DFT results

Q: What does hybrid DFT (HSE06) give for Cu2HgSiS4 (space group Pmn21)?
A: The calculated band gap is 1.7 eV.

Task: estimate the hybrid DFT (HSE06) result for KAu2SbP2 (space group C2/c).
Answer: calculated band gap 1.0 eV

Q: What does hybrid DFT (HSE06) give for Rb2YBiS4 (space group P2/m)?
A: The calculated band gap is 2.7 eV.

Q: What does r2SCAN+rVV10 give for Cs2CoO3 (space group Cmcm)?
A: The calculated band gap is 1.3 eV.

Task: estimate the hybrid DFT (HSE06) result for cubic trisodium bismuthide.
Answer: calculated band gap 0.2 eV
Experiment gives Na3Bi (monolayer (single triple layer), (001) oriented, P63/mmc) a band gap of 0.44 eV (monolayer, film, 5 K, scanning tunnelling spectroscopy).

Q: What does GW (G₀W₀@r2SCAN) give for CsGeI3 (space group R3m) (start: r²SCAN)?
A: The calculated band gap is 1.4 eV.
Measurements on it find a band gap of 1.51 eV (20 K, band-edge photoluminescence peak).

Q: What does DFT (r2SCAN) give for ScMgGa (space group P-62m)?
A: The calculated band gap is 0.0 eV.

Q: What does DD-r2SCANH with spin-orbit coupling give for TiGe2O6 (space group P42/mnm)?
A: The calculated band gap is 3.9 eV.

Task: estimate the DFT (r2SCAN) result for Ge4P3H7 (space group R3).
Answer: calculated band gap 3.3 eV

Q: What does DFT (r2SCAN) give for NaV2O5 (space group Pmmn)?
A: The calculated band gap is 0.5 eV.
As measured, it has an optical gap of 0.9 eV (single crystal, 300 K, ellipsometry).

Task: estimate the DFT (r2SCAN) result for YAgPb (space group P-62m).
Answer: calculated band gap 0.0 eV

Task: estimate the hybrid DFT (HSE06) result for BaFeOSI (space group C2/m).
Answer: calculated band gap 3.0 eV